DFT results

| Crystal | Space group | Theory | Result | lab value |
|---|---|---|---|---|
| orthorhombic La2SnO5 | #62 | DFT-HSE06 | theoretical least direct gap 4.51 eV; theoretical band gap with spin-orbit coupling 4.50 eV; density 6.44 g/cm³; energy above competing phases 52 meV/atom | - |
| tetragonal CuZn2GaTe4 | #121 | DFT-HSE06 | theoretical least direct gap 1.75 eV; theoretical band gap with spin-orbit coupling 1.49 eV | - |
| orthorhombic Ca5Zr3F22 | #18 | DFT-HSE06 | theoretical least direct gap 7.79 eV | - |
| mullite-type Bi2Ga4O9 | - | DFT-HSE06 | theoretical least direct gap 4.39 eV; theoretical band gap with spin-orbit coupling 4.17 eV; density 7.10 g/cm³; energy above competing phases -22 meV/atom | band gap 2.75 eV (powder) |
| monoclinic SrGe7N10 | #7 | DFT-r2SCAN | theoretical least direct gap 2.91 eV | - |
| CdIn4Sb4S | R3m | DFT-HSE06 | theoretical least direct gap 0.29 eV; theoretical band gap with spin-orbit coupling 0.00 eV | - |
| orthorhombic ScMoO4 | #60 | r2SCANh | theoretical least direct gap 1.34 eV; density 4.97 g/cm³; energy above competing phases 42 meV/atom | - |
| beta-NaFeO2-type cadmium germanium nitride | - | DFT-HSE06 | theoretical least direct gap 2.31 eV; theoretical band gap with spin-orbit coupling 2.31 eV | - |